Q: What does DFT (r2SCAN) give for LaRhGa4 (space group Pmma)?
A: The average net Bader charge per La atom is 1.40 e, the average net Bader charge per Rh atom is -1.11 e and the average net Bader charge per Ga atom is -0.07 e.

Q: What does r2SCAN+rVV10 give for Ag2Sn3Se8 (space group C2/m)?
A: The elastic stiffness C11 is 55.0 GPa, the elastic stiffness C12 is 30.3 GPa, the elastic stiffness C13 is 42.0 GPa, the elastic stiffness C22 is 106 GPa, the elastic stiffness C23 is 41.8 GPa and the elastic stiffness C33 is 92.3 GPa.

Task: estimate the DFT (r2SCAN) result for the 99Ru Mössbauer spectrum of RuGe2 (space group C2/m).
Answer: Ru IS vs. Ru metal -0.46 mm/s, Ru quadrupole coupling constant 0.65 mm/s, electric field gradient Vzz at Ru 8.45 ×10²¹ V/m² and ηQ(Ru) 0.91

Q: What does r2SCAN+rVV10 give for C5H16Cl2MgO9P2 (space group P-1)?
A: The average Bader volume of Mg is 4.7 Å^3, the average Bader volume of H is 4.9 Å^3, the average Bader volume of C is 9.1 Å^3, the average Bader volume of P is 3.4 Å^3, the average Bader volume of O is 16.4 Å^3 and the average Bader volume of Cl is 29.0 Å^3.

Task: estimate the r2SCAN shifted to the HSE06 gap result for BaCuInP2 (space group C2/m).
Answer: long-wavelength index of refraction 3.32, high-frequency dielectric constant ε∞ 11.0, n(589 nm) 4.13, birefringence Δn at long wavelengths 0.224, Δn(589 nm) 0.944 and lowest photon energy with direct absorption coefficient α_dir ≥ 1 μm⁻¹ 1.09 eV

Q: What does DFT (r2SCAN) give for LiCu3O2 (space group Ibam)?
A: The atomic volume is 10.9 Å³ per atom.

Task: estimate the DFT (r2SCAN) result for Ca3Pd2Al9 (space group Immm).
Answer: elastic stiffness C44 49.1 GPa, elastic stiffness C55 59.9 GPa and elastic stiffness C66 61.8 GPa

Task: estimate the DFT (r2SCAN) result for LaRuGe (space group P4/nmm).
Answer: Ru quadrupolar coupling magnitude 24.2 MHz, highest-frequency Ru NQR line 7.27 MHz, electric field gradient Vzz at Ge -1.26 ×10²¹ V/m², ηQ(Ge) 0.00, Ge quadrupolar coupling magnitude 5.98 MHz and highest-frequency Ge NQR line 0.997 MHz

Task: estimate the r2SCAN+rVV10 result for NiCrSe4 (space group C2/m).
Answer: bulk modulus B 48 GPa

Q: What does DFT (r2SCAN) give for Fr2RbZnF6 (space group Fm-3m)?
A: The N(EF) with SOC is 0.72 per eV per atom.

Q: What does DFT (r2SCAN) give for LaPt2CuAl (space group I-4m2)?
A: The free-carrier plasma energy without interband screening is 5.03 eV, the minimum unscreened plasma energy over polarizations is 4.27 eV, the lowest-energy plasmon is 13.16 eV, the plasmonic FOM (−Re ε/Im ε) at 633 nm is 0.26, the absorptance averaged over the solar spectrum in the opaque limit is 37 % and the fraction of daylight transmitted by a 10-nm-thick film is 31 %.

Task: estimate the r2SCAN+rVV10 result for CuC6N2H4SCl (space group Ima2).
Answer: elastic stiffness C44 6.4 GPa, elastic stiffness C55 3.9 GPa and elastic stiffness C66 1.7 GPa

Task: estimate the hybrid DFT (HSE06) result for CaPdTe (space group P6_3/mmc).
Answer: computed band gap Eg 0.23 eV

Q: What does hybrid DFT (HSE06) give for CsNaMg2Sb2 (space group P4mm)?
A: The computed band gap Eg is 1.42 eV.

Task: estimate the DFT (r2SCAN) result for Ca3RhCu (space group Pmmn).
Answer: reflectance at a wavelength of 450 nm 50 %, reflectance at a wavelength of 550 nm 53 %, reflectance at a wavelength of 633 nm 52 % and reflectance at a wavelength of 650 nm 53 %

Q: What does DFT (r2SCAN) give for Sc3(SeO3)4F (space group P63)?
A: The mh* (ab plane) is 14 mₑ and the hole effective mass along c is 7.9 mₑ.

Task: estimate the DFT (r2SCAN) result for Zr2GeC MAX phase (space group P6_3/mmc).
Answer: zirconium 4d density of states at the Fermi energy per eV per zirconium atom 0.58, germanium 4s density of states at the Fermi energy per eV per germanium atom 0.012, germanium 4p density of states at the Fermi energy per eV per germanium atom 0.27 and carbon 2p density of states at the Fermi energy per eV per carbon atom 0.053

Task: estimate the DFT (r2SCAN) result for ZrCu2 (space group I4/mmm).
Answer: average net Bader charge per Zr atom 1.35 e and average net Bader charge per Cu atom -0.68 e

Task: estimate the DFT (r2SCAN) result for Ta3Te4 (space group C2/m).
Answer: electron occupation of the 5d subshell per tantalum atom 4.2, centroid of the occupied Ta 5d PDOS (EF = 0) -2.48 eV, electron occupation of the 5s subshell per tellurium atom 1.7, centroid of the occupied Te 5s PDOS (EF = 0) -12.24 eV, electron occupation of the 5p subshell per tellurium atom 4.2 and centroid of the occupied Te 5p PDOS (EF = 0) -3.99 eV

Q: What does r2SCAN shifted to the HSE06 gap give for RbH2BrF8 (space group C2/m)?
A: The long-wavelength index of refraction is 1.58, the high-frequency dielectric constant ε∞ is 2.48, the n(589 nm) is 1.61, the birefringence Δn at long wavelengths is 0.040, the Δn(589 nm) is 0.038 and the Abbe's number is 23.

Q: What does DFT (r2SCAN) give for TbHoN2 (space group R-3m)?
A: The atomic volume is 14.6 Å³ per atom.

Q: What does DFT (r2SCAN) give for Ti2NbRh2Al5 (space group P4/mbm)?
A: The electron occupation of the 3d subshell per titanium atom is 2.7, the centroid of the occupied Ti 3d PDOS (EF = 0) is -2.07 eV, the electron occupation of the 4d subshell per niobium atom is 4.6, the centroid of the occupied Nb 4d PDOS (EF = 0) is -2.23 eV, the electron occupation of the 4d subshell per rhodium atom is 8.4 and the centroid of the occupied Rh 4d PDOS (EF = 0) is -3.64 eV.

Q: What does r2SCAN+rVV10 give for the 119Sn Mössbauer spectrum of Rb2SnCl6 (space group Fm-3m)?
A: The isomer shift at Sn nuclei (CaSnO3 or SnO2 standard) is 0.66 mm/s and the Sn quadrupole splitting is 0.00 mm/s.

Q: What does DFT (r2SCAN) give for Ca2Cu3Ge2 (space group C2/m)?
A: The ε2^inter(3 eV) is 8.2 and the ε2^inter(5 eV) is 6.5.

Q: What does DFT (r2SCAN) give for the 119Sn Mössbauer spectrum of Ba2MgAg4Sn3 (space group P-4m2)?
A: The average isomer shift relative to CaSnO3 or SnO2 is 1.96 mm/s.

Task: estimate the r2SCAN+rVV10 result for CeCBr (space group C2/m).
Answer: average net Bader charge per Ce atom 1.78 e, average net Bader charge per C atom -1.09 e and average net Bader charge per Br atom -0.70 e

Task: estimate the DFT (r2SCAN) result for La4Y11S22 (space group C2/m).
Answer: electron occupation of the 5d subshell per lanthanum atom 1.8, electron occupation of the 4f subshell per lanthanum atom 0.2, centroid of the occupied La 4f PDOS (EF = 0) -3.35 eV, electron occupation of the 4d subshell per yttrium atom 1.7, electron occupation of the 3p subshell per sulfur atom 4.7 and centroid of the occupied S 3p PDOS (EF = 0) -3.90 eV

Q: What does DFT (r2SCAN) give for Cu4ScSe4 (space group I-42m)?
A: The ε2^inter(0.5 eV) is 12, the ε2^inter(0.75 eV) is 3.7, the ε2^inter(1 eV) is 1.9, the ε2^inter(1.25 eV) is 1.1, the ε2^inter(1.5 eV) is 0.64 and the ε2^inter(2 eV) is 0.58.

Q: What does DFT (r2SCAN) give for the Mössbauer hyperfine parameters of 121Sb in Ag6AuSb (space group P-1)?
A: The Sb IS vs. InSb is -1.61 mm/s, the Sb quadrupole coupling constant is 0.78 mm/s, the electric field gradient Vzz at Sb is -1.78 ×10²¹ V/m² and the ηQ(Sb) is 0.16.

Q: What does r2SCAN+rVV10 give for C20H6F8N6O6 (space group P-1)?
A: The elastic stiffness C11 is 20.9 GPa, the elastic stiffness C12 is 8.7 GPa, the elastic stiffness C13 is 8.4 GPa, the elastic stiffness C22 is 20.1 GPa, the elastic stiffness C23 is 14.1 GPa and the elastic stiffness C33 is 29.4 GPa.

Q: What does DFT (r2SCAN) give for YPt2GaAl (space group I-4m2)?
A: The average net Bader charge per Y atom is 1.87 e, the average net Bader charge per Pt atom is -2.16 e, the average net Bader charge per Ga atom is 0.47 e and the average net Bader charge per Al atom is 1.97 e.

In the lab, KBrO3 (R3m) shows a bulk modulus of 18.8 GPa (powder, high-pressure X-ray diffraction).
Q: What does DFT (r2SCAN) give for KBrO3 (space group R3m)?
A: The rate of change of the band gap with pressure is -164 meV/GPa, the computed change in band gap per unit volumetric strain is 3.47 eV, the computed logarithmic volume derivative of the minimum direct bandgap is 3.47 eV and the bulk modulus of elasticity is 21.2 GPa.